At the r2SCAN with the gap of HSE06, with independent particles level, AlH3 in R-3c shows a largest principal refractive index at 450 nm of 2.09.
According to r2SCAN, ScCuAl4 in I4/mmm has a r2SCAN resistivity of a square wire of width 8 nm at 300 K of 22.6 μΩ·cm.
According to r2SCAN, Cs3CuSi4 in Pmmn (temperature: 300) has a LTC in the direction of easiest heat flow at 300 K from the phonon Boltzmann equation at the r2SCAN level of 1.45 W/m-K, a direction-averaged phonon thermal conductivity of the isotopically pure crystal at 300 K from the Boltzmann transport equation with r2SCAN of 0.79 W/m-K, a proportion of heat-carrying phonon scattering due to four-phonon interactions in an r2SCAN BTE calculation at 300 K of 14.2 %, a r2SCAN BTE mean free path Λ_50 at 50% thermal conductivity accumulation at 300 K of 5.1 nm, a r2SCAN phonon thermal conductivity in the a direction at 300 K from Boltzmann transport theory of 0.50 W/m-K and a lattice thermal conductivity along the b axis at 300 K (BTE, r2SCAN) of 0.38 W/m-K.
According to r2SCAN, the (11-21) surface plane of RbCuS in P6_3/mmc has a surface energy σ of 0.28 J m-2.
According to r2SCAN, Tm5Pb3Ge in C2/m (remark: 4f levels left out) has a theoretical bandgap energy of 0.00 eV.
At the Boltzmann equation in the hybrid HSE06 level, La2MnHfO6 in P2_1/c (temperature: 300) shows an average phonon linewidth as a percentage of frequency at 300 K from a BTE calculation at the HSE06 level of 3.89 % and a κ_C/(κ_P + κ_C) at 300 K (phonon BTE, HSE06) of 17.44 %.
At the perturbation theory (r2SCAN) level, SrPt4As6 in R-3 (temperature: 600, bands: hse06, carriers: electrons, doping: 19) shows an ε_∞ (AMSET input) of 18.9.
At the r2SCAN+U level, Bi2MnTiO6 in Pm shows a maximum on-site magnetic moment of 3.99 μB, a magnetisation μ_0M of 0.00 T and an energy gain of the FM state over the most stable alternative spin configuration of -11 meV per magnetic atom.
According to r2SCAN, CaMg3Cu20CdZn15 in R3m has a cell volume per atom of 13.3 Å³/atom.
At the r2SCAN+rVV10 level, Y2SnTe4 in P4/mmm shows a cell volume per atom of 33.5 Å³/atom.
According to r2SCAN+rVV10, RhTa5O14 in P-1 has a cell volume per atom of 11.6 Å³/atom.
At the r2SCANh level, cubic indium oxide shows a formation enthalpy of -1.85 eV per atom. Measurements on it find a formation enthalpy of -925.79 kJ/mol (cubic, 298.15 K).
According to HSE06+D3, Sn2Sb2Te2S3 in P-3m1 has a magnetic moment per atom of 0.00 Bohr magnetons per atom.
According to r2SCAN+rVV10, RbSb3Se5 in P2_1/c has a magnetic moment per atom of 0.00 Bohr magnetons per atom.
At the r2SCAN level, Y17Bi3HF59 in Pm shows a mass density of 5.53 g/cm3, a signed distance to the hull of all other phases (positive above) of 27 meV atom⁻¹ and a crystal binding energy relative to isolated atoms of 5.77 eV per atom.
According to r2SCAN+rVV10, Zn4Sn2SeS3Cl8 in Pm has a formation enthalpy of -1.09 eV per atom.
At the r2SCAN level, MgHgZn2S4 in I-42m shows a cell volume per atom of 21.8 Å³/atom.
At the r2SCAN level, cadmium indium sulfide in Fd-3m shows a cell volume per atom of 23.2 Å³/atom. When it is measured, the volume is 22.48 Å³/atom (diffraction).
According to r2SCAN, Ta6W in Cmmm has a compression modulus of 214 GPa.
According to AMSET (on r2SCAN's bands), tetragonal silicon disulfide has an electron mobility in the photodiode of 95.7 cm²/Vs and a hole drift mobility in the photodiode of 23.9 cm²/Vs.
At the Boltzmann equation in r2SCAN+U level, WBO4 in I4_1/amd (temperature: 300) shows an average phonon linewidth-to-frequency ratio at 300 K from the Boltzmann transport equation with r2SCAN+U of 0.60 % and a relative contribution of phonon coherences to the lattice thermal conductivity at 300 K (BTE, r2SCAN+U) of 1.00 %.
At the r2SCAN's bands fitted to HSE06's (with spin-orbit coupling) level, mercury telluride in F-43m shows an E_g used (HSE06+SOC, < 0 for band overlap) of 0.00 eV.
According to r2SCAN+rVV10, the (210) surface of HgCd3Se4 in Pmn21 has a surface energy σ of 0.38 J m-2.
According to r2SCAN, MgCuP in F-43m has a magnetic moment per atom of 0.00 Bohr magnetons per atom.